Simulation summary

B2 TiRu (space group Pm$\bar{3}$m, #221) was studied in PET-OMAD-S (machine-learned potential), where its bulk modulus equals 206 GPa.

NaNbS$_{2}$ (space group P6$_{3}$/mmc, #194) (-0.5% [0001] uniaxial strain) was studied in r2SCAN meta-GGA, where its calculated band gap equals 0.80 eV.

1T-lithium titanium disulfide (space group P$\bar{3}$m1, #164) was studied in DFT (PBEsol), where its density of states within about 0.2 eV of the Fermi level equals 0.484 states/eV per atom, its mean Fermi velocity equals 3.925 10⁵ m/s, its Drude plasma energy (mean over directions) equals 3.901 eV, its Drude plasma energy (in the basal plane) equals 4.571 eV, its Drude plasma energy (along c) equals 1.966 eV and its resistivity times mean free path, ρλ (mean over directions) equals 14.17 10⁻¹⁶ Ω m².

GaBP$_{2}$ (space group P$\bar{4}$m2, #115) (at p = 1.5 GPa) was studied in DFT-LDA, where its calculated smallest direct gap equals 0.593 eV.

Within DFT (PBEsol), ordered PtGe$_{0.5}$Si$_{0.5}$ (space group Pmm2, #25) (with the lattice vectors of Ni$_{2}$GeSi) is found to have a mean distance to the nearest neighbour of 2.333 Å and a mean distance from the Pt site to its 10 nearest neighbours of 2.536 Å.

Pd (space group Fm-3m) (+1.5% biaxial strain in the (001) plane) was studied in PET-OMat-S (machine-learned potential), where its energy relative to the unstrained cell equals 1.542 meV/atom and its mean in-plane stress, positive in tension equals 1.002 GPa.

TiTaIr$_{2}$ (space group P4/mmm, #123) was studied in DFT (PBEsol), where its density of states within about 0.2 eV of the Fermi level equals 0.657 states/eV per atom, its mean Fermi velocity equals 4.187 10⁵ m/s, its shear modulus (Hill average) equals 108.8 GPa, its Young's modulus (Hill average) equals 288.4 GPa, its elastic constant C11 equals 463.1 GPa and its elastic constant C12 equals 140.0 GPa.

cassiterite (stannic oxide) ((001) plane strained biaxially by -0.5%) was studied in DFT (PBE), where its electron effective mass equals 0.17 electron masses. Experimentally, unstrained SnO2 (P42/mnm) has an electron mass of 0.3 m_e (density-of-states).

Within LAK, Al$_{3}$PSb$_{2}$ (space group I$\bar{4}$m2, #119) is found to have a hole mass (harmonic mean over directions) of 0.251 m_e.

ZnO (zinc(II) oxide) ((0001) plane strained biaxially by +3.6%) was studied in DFT (PBEsol), where its hole mass (harmonic mean over directions) equals 0.391 m_e, its shear modulus (Hill average) equals 40.41 GPa, its Young's modulus (Hill average) equals 109.2 GPa, its elastic constant C11 equals 191.1 GPa and its elastic constant C12 equals 105.7 GPa. As measured, unstrained ZnO (P63mc) has a shear modulus of 45.6 GPa (polycrystal, 298 K), a Young's modulus of 125 GPa (polycrystal, 298 K) and a C11 of 209.7 GPa (single crystal). As measured, unstrained ZnO (wurtzite, P63mc) has a hole mass of 0.59 m_e (single value). As measured, unstrained ZnO (zincite, P63mc) has a C12 of 120 GPa (single crystal, 298 K).

Within DFT (PBEsol), WMoGe (space group I$\bar{4}$m2, #119) is found to have a volume of 16.6 Å³ per atom.

Within DFT-LDA, CdTe (cadmium telluride) (at p = 1 GPa) is found to have a hole mass (harmonic mean over directions) of 0.134 m_e. In the lab, CdTe (zincblende, F-43m) at ambient pressure shows a hole mass of 0.63 m_e (300 K).

BeZnSe$_{2}$ (space group P3m1, #156) was studied in rSCAN, where its calculated band gap equals 2.85 eV.

Within DFT (PBEsol), SnGeO4 (space group Cmmm) is found to have a volume of 10.8 Å³ per atom.

NbVMo (space group I4mm) was studied in DFT (PBEsol), where its elastic constant C13 equals 150.3 GPa, its elastic constant C33 equals 336.6 GPa, its elastic constant C44 equals 26.72 GPa, its Drude plasma energy (mean over directions) equals 6.712 eV, its Drude plasma energy (in the basal plane) equals 7.096 eV and its Drude plasma energy (along c) equals 5.869 eV.

hexagonal close-packed rhenium (at p = 4 GPa) was studied in DFT (PBEsol), where its elastic Debye temperature equals 407.1 K. In the lab, Re (P63/mmc) at ambient pressure shows a Debye temperature of 430 K (calorimetric, low-temperature limit).

zinc-blende AlAs (space group F-43m) (at 4 GPa) was studied in DFT (PBEsol), where its lattice constant a equals 5.586 Å, its density equals 3.883 g/cm³, its mean distance to the nearest neighbour equals 2.419 Å, its shortest distance from Al to its first shell of neighbours equals 2.419 Å, its longest distance from Al to its first shell of neighbours equals 2.419 Å and its change in volume equals -4.853 %. When AlAs (zincblende, F-43m) at ambient pressure is measured, a = 5.661 Å (298 K) and the density is 3.76 g/cm³ (calculated from lattice parameter).

Within DFT (PBEsol), SbAl$_{2}$P$_{2}$As (space group P3m1, #156) (remark: without LO-TO splitting) is found to have a highest zone-center phonon of 451 cm⁻¹.

hcp cadmium metal was studied in RPBE+D3, where its mean Fermi velocity equals 11.83 10⁵ m/s.

Within DFT (PBEsol), hexagonal tungsten carbide is found to have a lattice constant a of 2.898 Å, a lattice constant c of 2.828 Å, a density of 15.81 g/cm³, a mean distance to the nearest neighbour of 2.191 Å, a shortest distance from C to its first shell of neighbours of 2.191 Å and a longest distance from C to its first shell of neighbours of 2.191 Å. In the lab, WC (P-6m2) shows a = 2.91, c = 2.84 Å (hexagonal) and a density of 15.7 g/cm³ (pore-free).

PtS (space group P42/mmc) (at 16 GPa) was studied in GW (G₀W₀@PBE), where its calculated smallest direct gap equals 0.614 eV. As measured, PtS (tetragonal, B17, P42/mmc) at ambient pressure has an optical gap of 0.8 eV (polycrystal).

Ge (germanium) was studied in DFT (PBEsol), where its shear modulus (Hill average) equals 48.07 GPa, its Young's modulus (Hill average) equals 116.6 GPa, its elastic constant C11 equals 114.8 GPa, its elastic constant C12 equals 44.01 GPa, its elastic constant C44 equals 59.01 GPa and its Poisson's ratio (Hill average) equals 0.213. When it is measured, the shear modulus is 52 GPa (300 K, sqrt(C44(C11-C12)/2) from single-crystal constants), the Young's modulus is 130.3 GPa (298 K, quasi-isotropic), the C11 is 129 GPa (single crystal, 300 K), the C12 is 48.23 GPa (single crystal, 298 K), the C44 is 68.16 GPa and the Poisson's ratio is 0.207 (isotropic average of measured elastic constants).

Within DFT (PBEsol), NiIr$_{3}$ (space group P4/mmm, #123) is found to have an elastic Debye temperature of 437.6 K.

Within optB86b-vdW, lithium niobite (LiNbO$_{2}$) (at p = 16 GPa) is found to have a calculated smallest direct gap of 1.729 eV.

L10 titanium aluminide (at p = 10 GPa) was studied in EAM (force field) (remark: without LO-TO splitting), where its highest zone-center phonon equals 345 cm⁻¹.

Within MACE-MPA-0 (machine-learned potential), Pd$_{3}$Cu$_{3}$Sn$_{2}$ (space group P$\bar{6}$m2, #187) is found to have a formation energy of -0.28 eV per atom.

Mg2PI (space group R-3m) was studied in PET-OMat-S+D3(BJ) (machine-learned potential), where its volume equals 22.7 Å³ per atom.

KCaF3 (space group Pm-3m) was studied in MACE-MPA-0+D3(BJ) (machine-learned potential) (remark: without LO-TO splitting), where its highest zone-center phonon equals 408 cm⁻¹.

RuIrCuAl (space group P4mm, #99) was studied in r2SCAN meta-GGA, where its elastic constant C13 equals 210.1 GPa, its elastic constant C33 equals 253.8 GPa, its elastic constant C44 equals 184.0 GPa, its Drude plasma energy (mean over directions) equals 4.313 eV, its Drude plasma energy (in the basal plane) equals 4.802 eV and its Drude plasma energy (along c) equals 3.111 eV.

Al3Ag (space group P4/mmm) (on the lattice of Ru3Ag) was studied in DFT (PBE) (remark: doubtful), where its density of states within about 0.2 eV of the Fermi level equals 0.296 states/eV per atom and its mean Fermi velocity equals 9.577 10⁵ m/s.

MgZnO2 (space group R-3m) (+3% biaxial strain in the (0001) plane) was studied in DFT (PBEsol), where its transverse speed of sound in a polycrystal equals 3.713 km/s and its elastic Debye temperature equals 573.9 K.

WTaAl$_{2}$ (space group P4/mmm, #123) (with the lattice vectors of TiTaAl$_{2}$) was studied in DFT (PBE), where its lowest optical phonon at the zone centre (negative if imaginary) equals 73.86 cm⁻¹.